| Crystal | Symmetry | Case | Method | Remark | Result | experiment |
|---|---|---|---|---|---|---|
| thallium tantalum sulfide Tl₃TaS₄ | I-43m | - | DFT (LDA) | - | energy of formation -0.67 eV per atom | - |
| β-HgS | F-43m | +1% uniaxial strain along [001], other dimensions held | Stillinger-Weber (force field) | without LO-TO splitting | top optical phonon 346 cm⁻¹ | HgS (F-43m): highest zone-centre phonon = 177 cm⁻¹ (film, optical spectra) |